Simulation summary

crystal  symmetry  system  method  remark  result  experiment
D022 NbAl3  I4/mmm  +1% uniaxial strain along [110]  DFT (PBE)  -  cell volume per atom 16.2 Å³/atom  -
CuAu-ordered InGaP2  P-4m2  -  PET-OMAD-S (machine-learned potential)  -  shear modulus (VRH average) 34.26 GPa; isotropic Young's modulus in the Voigt–Reuss–Hill (VRH) scheme 88.49 GPa; C11 123.9 GPa; C12 31.73 GPa; C13 55.30 GPa; C33 104.4 GPa  -
InAl2As2Sb  I-4m2  -  PET-OMAD-S+D3(BJ) (machine-learned potential)  -  E_f -0.16 eV atom⁻¹  -
rock-salt tantalum carbide  No. 225  4 GPa  DFT (PBEsol)  without LO-TO splitting  highest Γ-point phonon frequency 575 cm⁻¹  -
cubic barium fluoride  No. 225  -  PBEsol+D3  -  theoretical energy band gap 6.86 eV  band gap 10.6 eV (probably a direct gap, at 298 K, by two-photon absorption)
NaBiS2  R-3m  -  PET-OMAD-S (machine-learned potential)  -  cell volume per atom 23.5 Å³/atom  -
cubic cadmium fluoride  -  2.5 GPa  DFT (PBEsol)  -  bulk elastic modulus 122 GPa  CdF2 (Fm-3m) at ambient pressure: bulk modulus 105.4 GPa (adiabatic)
P3SbY4  No. 221  -  DFT (PBEsol)  -  density 4.988 g cm⁻³; mean nearest-neighbour distance 2.874 angstrom; lattice constant a 5.747 angstrom; average distance from Sb to its 6 nearest neighbors 2.874 angstrom; average distance from P to its 6 nearest neighbors 2.874 angstrom  -
L12 LuAl3  Pm-3m  -  DFT (PBEsol)  -  electron-phonon interaction constant lambda 0.248; mean free path le of conduction electrons at 300 K 18.74 nm  -
Ge3Si  P-4m2  +4.5% uniaxial strain along [001]  HSE06 hybrid DFT  -  theoretical lowest direct band-gap energy E_dir 1.199 eV  -
ScInN2  R3m  at 2.5 GPa  DFT-LDA  -  hole conductivity effective mass (directional harmonic mean) 0.932 m₀  -
Al4NiOs3  No. 229  -  PET-OMAD-S (machine-learned potential)  -  bulk elastic modulus 217 GPa  -